At the r2SCAN level, InHg2LiSe2S2 in P-4, #81 (m/n superlattice, m = 2, n = 2) shows an average volume per atom of 26.0 Å³/atom.

At the r2SCAN level, InAlGa2PAs3 in Pm, #6 (m/n superlattice, m = 3, n = 3) shows an average volume per atom of 23.4 Å³/atom.

At the OFR2 level, In2SbAs in P4/mmm, #123 (m/n superlattice, m = 1, n = 1) shows an average volume per atom of 25.1 Å³/atom.

According to PBEsol, lanthanum sulfofluoride in P4/nmm, #129 has an average volume per atom of 18.4 Å³/atom. When LaSF (P4/nmm) is measured, the volume is 19.09 Å³/atom (diffraction).

At the r2SCAN level, In2Au2Sb in P-3m1, #164 shows an average volume per atom of 24.1 Å³/atom.

According to HSE06, monoclinic barium bismuth oxide in C2/m, #12 has an average volume per atom of 16.4 Å³/atom. Experimentally, it has a volume of 16.42 Å³/atom (diffraction).

According to r2SCAN, ZrMnCoPb in F-43m (remark: not the ground state; doubtful: the cells may be in different spin or electronic states, so their differences needn't come from the stated change) has an average volume per atom of 17.3 Å³/atom.

According to HSE06, KAu2As in I-42d (remark: doubtful) has an average volume per atom of 33.5 Å³/atom.